First-principles data

Q: What does AM05 give for Cs2KOCl (P4/mmm)?
A: The calculated VBM–CBM gap is 0.69 eV.

Task: estimate the r2SCAN result for trigonal Cd5HgSe4Te2 (P3m1) (+3% [11-20] uniaxial strain) (remark: doubtful: the gap is so narrow that the bands may be crossed or inverted).
Answer: calculated VBM–CBM gap 0.07 eV

Task: estimate the HSEsol result for rhombohedral zirconium monoarsenide (ZrAs) (R3m).
Answer: calculated VBM–CBM gap 0.00 eV
In experiments on ZrAs (P63/mmc), the band gap is 0 eV (metallic, no gap).

Task: estimate the optB88-vdW result for tetragonal Y3Sc2InN6 (P4/mmm).
Answer: calculated VBM–CBM gap 0.33 eV

Q: What does DD-PBE0 give for Sr2ZnAsSb (P21/m)?
A: The calculated VBM–CBM gap is 0.95 eV.

Task: estimate the r2SCAN result for CdIn4Sb4Se (R3m) (remark: doubtful: the gap is so narrow that the bands may be crossed or inverted).
Answer: calculated VBM–CBM gap 0.02 eV

Q: What does HSE06 give for triclinic BaCu2GeS3Se (P1)?
A: The calculated VBM–CBM gap is 1.89 eV.

Task: estimate the MS0 result for NbCoMo4 (Cmm2) (+2.4% biaxial strain in the (001) plane).
Answer: calculated VBM–CBM gap 0.00 eV

Task: estimate the AM05 result for tetragonal ZnNi2AuN (P4/mmm) (lattice parameters set to MgNi2AuN values).
Answer: calculated VBM–CBM gap 0.00 eV

Q: What does HISS give for BaCa3Sn8 (R32)?
A: The calculated VBM–CBM gap is 0.00 eV.

Task: estimate the PBEsol result for tetragonal AgCuZnSiSe4 (I-4) (biaxial ε∥ = -1%, (100) plane).
Answer: calculated VBM–CBM gap 0.24 eV

Task: estimate the rSCAN result for tetragonal GaAl2N3 (I4/mmm) (biaxial ε∥ = -0.8%, (001) plane).
Answer: calculated VBM–CBM gap 3.22 eV
Measurements on GaAl2N3 (alloy, P63mc) find a band gap of 4.87 eV (film, optical transmittance and reflectance).

Q: What does HSE06 give for OsGe (P213) (on the lattice of OsSi)?
A: The calculated VBM–CBM gap is 0.95 eV.

Task: estimate the optPBE-vdW result for tetragonal YCoSi (P4/nmm).
Answer: calculated VBM–CBM gap 0.00 eV

Task: estimate the r2SCAN result for NbMo5Ir2 (P-4m2).
Answer: calculated VBM–CBM gap 0.00 eV

Task: estimate the r2SCAN result for orthorhombic ordered Hg0.25Cd0.75S0.5Se0.5 (Pmm2) (lattice parameters set to HgMg3S2Se2 values).
Answer: calculated VBM–CBM gap 0.89 eV

Q: What does HSE06 give for rhombohedral Sn7STe6 (R-3m) (remark: doubtful: the gap is so narrow that the bands may be crossed or inverted)?
A: The calculated VBM–CBM gap is 0.11 eV.

Task: estimate the PBEsol result for orthorhombic ordered Ga0.4In0.6As0.6Sb0.4 (Imm2).
Answer: calculated VBM–CBM gap 0.00 eV

Task: estimate the DD-RSH-CAM result for tetragonal Hf3SiO8 (I-42m) (lattice parameters set to Hf3GeO8 values).
Answer: calculated VBM–CBM gap 7.41 eV

Task: estimate the PBEsol+DMFT result for CaNiC (P42/mmc).
Answer: calculated VBM–CBM gap 0.00 eV

Task: estimate the HISS result for ZrPt (Pmma) (on the lattice of TiPt).
Answer: calculated VBM–CBM gap 0.00 eV
Measurements on unstrained ZrPt (Cmcm) find a band gap of 0 eV (a metal, no gap).

Task: estimate the mBEEF result for orthorhombic ordered Ba0.5Ca0.5VNiSb2 (C222).
Answer: calculated VBM–CBM gap 0.00 eV

Task: estimate the HSE06+D3(BJ) result for monoclinic WSTe (Pm).
Answer: calculated VBM–CBM gap 1.24 eV

Q: What does HSE06 give for SnSi3O8 (Pmmm)?
A: The calculated VBM–CBM gap is 5.21 eV.

Task: estimate the r2SCAN result for orthorhombic Zr3PdPt2Zn3In3 (Imm2) (at p = 5 GPa).
Answer: calculated VBM–CBM gap 0.00 eV

Task: estimate the HISS result for trigonal Ba3Hf2ZrO9 (P-3m1).
Answer: calculated VBM–CBM gap 5.82 eV

Q: What does HSE12 give for In3Ga3SeS2Te3 (P1)?
A: The calculated VBM–CBM gap is 1.15 eV.

Q: What does evGW0@r2SCAN give for rhombohedral Sr2AsI (R-3m)?
A: The calculated VBM–CBM gap is 2.67 eV.

Task: estimate the WC result for Li6SbAs (P4/nmm) (2 + 2 superlattice).
Answer: calculated VBM–CBM gap 0.91 eV

Q: What does PBEsol give for NbHfTaC3 (Imm2) (on the lattice of VHfTaC3)?
A: The calculated VBM–CBM gap is 0.00 eV.

Q: What does rVV10 give for rhombohedral Hf2PtSe6 (R-3) (lattice parameters set to Hf2ZrSe6 values)?
A: The calculated VBM–CBM gap is 0.66 eV.

Task: estimate the DD-PBE0 result for K2MgH3F (Immm) (at 6 GPa).
Answer: calculated VBM–CBM gap 6.61 eV